r2SCAN meta-GGA predicts that intermetallic TiNb<sub>3</sub> (space group No. 123) has a cell volume per atom of 17.8 Å³/atom. r2SCAN meta-GGA gives intermetallic SrCa<sub>4</sub>La (space group No. 123) a cell volume per atom of 44.7 Å³/atom. r2SCAN+rVV10 gives C<sub>5</sub>H<sub>6</sub>N<sub>2</sub>O<sub>2</sub>S (space group No. 2) a cell volume per atom of 9.6 Å³/atom. Experiment gives it a volume of 10.03 Å³/atom (100 K, diffraction). r2SCAN+rVV10 predicts that OsK<sub>2</sub>Br<sub>2</sub>Cl<sub>4</sub> (space group No. 12) has a cell volume per atom of 26.7 Å³/atom. r2SCAN meta-GGA gives Sr2Ag6ZnIn (space group C2/m) a cell volume per atom of 24.6 Å³/atom. r2SCAN meta-GGA predicts that intermetallic CaLaAl (space group No. 194) has a cell volume per atom of 30.2 Å³/atom. r2SCAN meta-GGA predicts that intermetallic Ba<sub>6</sub>RhAu<sub>3</sub> (space group No. 14) has a cell volume per atom of 39.7 Å³/atom. r2SCAN meta-GGA predicts that magnesium neptunium zirconium nitride (Mg<sub>3</sub>NpZr<sub>2</sub>N<sub>6</sub>) (space group No. 12) has a cell volume per atom of 12.1 Å³/atom. r2SCAN+rVV10 predicts that francium platinum telluride (Fr<sub>2</sub>Pt<sub>3</sub>Te<sub>4</sub>) (space group No. 69) has a cell volume per atom of 33.9 Å³/atom. r2SCAN+rVV10 gives potassium lithium thallium chloride (KLiTlCl<sub>3</sub>) (space group No. 11) a cell volume per atom of 29.1 Å³/atom. r2SCAN meta-GGA gives manganese palladium titanium selenide (MnPdTiSe<sub>4</sub>) (space group No. 8) a cell volume per atom of 20.2 Å³/atom. r2SCAN meta-GGA gives CrPSe (space group P213) a cell volume per atom of 17.9 Å³/atom. r2SCAN meta-GGA predicts that LaNi2Sn2 (space group I4/mmm) has a cell volume per atom of 20.8 Å³/atom. r2SCAN+rVV10 gives C<sub>13</sub>H<sub>15</sub>ClMoO<sub>3</sub> (space group No. 2) a cell volume per atom of 10.2 Å³/atom. r2SCAN+rVV10 predicts that SnGeTe<sub>3</sub> (space group No. 162) has a cell volume per atom of 31.8 Å³/atom. r2SCAN meta-GGA gives Ca2Pd3PtGa4 (space group P-4m2) a cell volume per atom of 18.6 Å³/atom. r2SCAN meta-GGA gives Cs3CdH5 (space group I4/mcm) a cell volume per atom of 24.8 Å³/atom. r2SCAN+rVV10 gives C<sub>5</sub>H<sub>15</sub>B<sub>10</sub>IO<sub>2</sub> (space group No. 2) a cell volume per atom of 10.0 Å³/atom. Experiment gives it a volume of 10.59 Å³/atom (173 K, diffraction). r2SCAN+U+rVV10 predicts that Tl2CaMnBr6 (space group R-3) has a cell volume per atom of 31.3 Å³/atom. r2SCAN meta-GGA gives yttrium iridium germanide (Y<sub>4</sub>IrGe<sub>8</sub>) (space group No. 25) a cell volume per atom of 20.9 Å³/atom. r2SCAN meta-GGA predicts that palladium gold phosphide (Pd<sub>5</sub>AuP<sub>2</sub>) (space group No. 71) has a cell volume per atom of 15.6 Å³/atom. r2SCAN+U gives thallium plutonium bromide (TlPu<sub>2</sub>Br<sub>6</sub>) (space group No. 162) a cell volume per atom of 39.5 Å³/atom. r2SCAN meta-GGA predicts that NaCuIn2S4 (space group I-4) has a cell volume per atom of 23.7 Å³/atom. r2SCAN meta-GGA predicts that zirconium sulfide (ZrS<sub>2</sub>) (space group No. 12) has a cell volume per atom of 23.2 Å³/atom.